Ag2SiS3 (space group P21/c) by GW (G₀W₀@r²SCAN) → calculated minimum vertical gap between the valence and conduction bands 2.84 eV, QP weight at the VBM 0.77, Z factor at the conduction band edge 0.80, calculated electronic band gap Eg with SOC included 2.62 eV, calculated smallest direct gap including spin–orbit coupling (SOC) 2.82 eV
Li2O (space group P42/mnm) by HSE06 → calculated minimum vertical gap between the valence and conduction bands 5.21 eV, calculated electronic band gap Eg with SOC included 5.21 eV [lab value: Li2O (Fm-3m): band gap 8.0 eV]
AgC4NH3I (space group P-1) by HSE06 → calculated minimum vertical gap between the valence and conduction bands 2.85 eV, calculated electronic band gap Eg with SOC included 2.43 eV, calculated smallest direct gap including spin–orbit coupling (SOC) 2.70 eV [lab value: optical gap 2.92 eV (powder, diffuse reflectance)]
Hf2Eu2O7 pyrochlore by HSE06 → calculated minimum vertical gap between the valence and conduction bands 2.96 eV
MoZnBa2N4 (space group Pmmn) by HSE06 → calculated minimum vertical gap between the valence and conduction bands 2.10 eV, calculated electronic band gap Eg with SOC included 2.11 eV
SnMnCu2Te3S (space group Cm) by HSE06 → calculated minimum vertical gap between the valence and conduction bands 0.87 eV, calculated electronic band gap Eg with SOC included 0.81 eV
Rb2LiAmBr6 (space group Fm-3m) by HSE06 → calculated minimum vertical gap between the valence and conduction bands 2.49 eV
CrAgSe2 (space group R-3m) by HSE06 → calculated minimum vertical gap between the valence and conduction bands 1.85 eV [lab value: CrAgSe2 (R3m): smallest direct gap 0.84 eV (film, 100 nm, optical absorption edge)]